DFT results

Experimentally, Li2ZrF6 (P-31m) has a volume of 11.12 Å³/atom (diffraction). At the rVV10 level, trigonal lithium hexafluorozirconate shows a volume of 11.2 Å³ per atom.
According to HSEsol, half-Heusler GdPdBi has a volume of 24.5 Å³ per atom.